Calculated properties

ScTaC₂ [No. 194], -1% (112̄0) biaxial strain by PBE → volume 11.6 Å³ per atom
MnFe₅ [No. 10] by PET-OMat-S (machine-learned potential) → volume 11.2 Å³ per atom
Na₂F₃ [No. 167] by PET-MAD-S 1.6 (machine-learned potential) → volume 13.6 Å³ per atom
ZnSiO₃ [No. 44], -1% uniaxial strain parallel to [010] by PBE → volume 9.0 Å³ per atom [expt.: unstrained ZnSiO3 (C2/c): volume 11.05 Å³/atom (diffraction)]
Pd2AuIn [Fm-3m] by LAK → volume 18.2 Å³ per atom
SnC [No. 186] by PBE → volume 16.4 Å³ per atom
HfSSe [P2/m], -1% uniaxial strain along [001] by rev-vdW-DF2 → volume 23.5 Å³ per atom
NbWCr₂N₂ [No. 99] by PET-OMat-S (machine-learned potential) → volume 11.0 Å³ per atom
bcc Fe by PBE → volume 11.5 Å³ per atom [expt.: volume 11.73 Å³/atom (diffraction)]
Ru₇B₃ [No. 186], -2% (101̄0) biaxial strain by r2SCAN → volume 11.2 Å³ per atom [expt.: unstrained Ru7B3 (P63mc): volume 11.37 Å³/atom (diffraction)]
CuInC2O6 [R-3], +0.75% biaxial strain in the (0001) plane by SevenNet-l3i5 (machine-learned potential) → volume 10.8 Å³ per atom
defect chalcopyrite CdGa2Te4 [I-4] by PET-OMAD-S (machine-learned potential) → volume 31.3 Å³ per atom [expt.: volume 31.32 Å³/atom (diffraction)]
SrRuO3 [I4/mcm], +1% uniaxial strain along [110] by PET-OMat-S (machine-learned potential) → volume 12.5 Å³ per atom [expt.: unstrained SrRuO3 (Pnma): volume 12.08 Å³/atom (diffraction)]
HfTiGeSi3 [C2], +2.4% biaxial strain in the (001) plane by PET-MAD-S 1.6 (machine-learned potential) → volume 16.1 Å³ per atom
SnO [F-43m] by LDA → volume 19.1 Å³ per atom [expt.: SnO (P4/nmm): volume 18.13 Å³/atom (296 K, diffraction)]
cubic SrF₂, +1% (110) biaxial strain by WC → volume 16.0 Å³ per atom [expt.: unstrained SrF2 (Fm-3m): volume 15.54 Å³/atom (diffraction)]
Co₂AlO₄ spinel by r2SCAN → volume 9.8 Å³ per atom
HfNb₃O₈ [No. 65] by PBE → volume 12.2 Å³ per atom
Ti2SSe3 [P-3m1], P-3m1 order with 12% unlike pairs by PBE+D3(BJ) → volume 19.9 Å³ per atom
L10 FePd [P4/mmm] by MACE-MPA-0 (machine-learned potential) → volume 14.0 Å³ per atom
BaV₆O₁₆ [No. 38] by PBE+U → volume 11.9 Å³ per atom
cubic perovskite BaTiO₃, +1.6% (001) biaxial strain by PET-OMat-S (machine-learned potential) → volume 13.4 Å³ per atom [expt.: unstrained BaTiO3 (Pm-3m): volume 12.89 Å³/atom (diffraction)]
Th₃B₂C₃ [No. 10], -1% uniaxial strain parallel to [001] by r2SCAN → volume 16.1 Å³ per atom
WRu₃O₈ [No. 47] by PBEsol → volume 10.6 Å³ per atom
β-Mn₂V₂O₇ by PET-OMat-S (machine-learned potential) → volume 13.3 Å³ per atom [expt.: volume 12.85 Å³/atom (diffraction)]
CoNi₃GeSi₃ [No. 6], -1% (001) biaxial strain by MACE-MPA-0 (machine-learned potential) → volume 12.2 Å³ per atom
In₂SeS [No. 187], +2% (0001) biaxial strain by r2SCAN+D3(BJ) → volume 28.7 Å³ per atom
WHfS₂Se₂ [No. 156] by PBE+D3(BJ) → volume 20.5 Å³ per atom
SiC [No. 156] by PBEsol → volume 10.6 Å³ per atom [expt.: SiC (R3m): volume 10.35 Å³/atom (diffraction)]
LiCo₃C [No. 221] by PBE → volume 10.3 Å³ per atom
KBiNb₂O₆ [No. 25] by MACE-MPA-0 (machine-learned potential) → volume 13.9 Å³ per atom
YLuV₂O₈ [No. 119], +3% (001) biaxial strain by PET-OMAD-S+D3(BJ) (machine-learned potential) → volume 13.4 Å³ per atom